{"formula": "TbLuTe₂", "sg": "R3̄m, #166", "xc": "PET-OMat-S (machine-learned potential)", "cell volume per atom [Å^3/atom]": 28.5}
{"formula": "ordered Hf₀.₂₅Ti₀.₇₅Si", "sg": "P2₁/m, #11", "case": "P21/m order with 40% unlike pairs", "xc": "MACE-MPA-0 (machine-learned potential)", "energy relative to the P21/m ordering with 30% unlike pairs [meV atom⁻¹]": -1.111}
{"formula": "CsCl-type CoTi", "xc": "PBE", "N(E) within ~0.2 eV of EF [states/eV per atom]": 0.904, "Fermi-surface average of vF [10⁵ m/s]": 3.395, "near-EF spin polarization [%]": 41.93, "Hill-averaged shear modulus GH [GPa]": 67.25, "Young's modulus (Voigt–Reuss–Hill average) [GPa]": 177.4, "single-crystal elastic constant C11 [GPa]": 253.4, "experiment": "shear modulus = 54 GPa, Young's modulus = 143 GPa, C11 = 203 GPa (rectangular parallelepiped resonance)"}
{"formula": "HfZrV2S8", "sg": "P2/m", "case": "no spin", "xc": "LDA", "remark": "doubtful: it includes the strain energy of another functional's geometry", "ΔE with respect to the FM-initialized state [meV per V atom]": -27.90}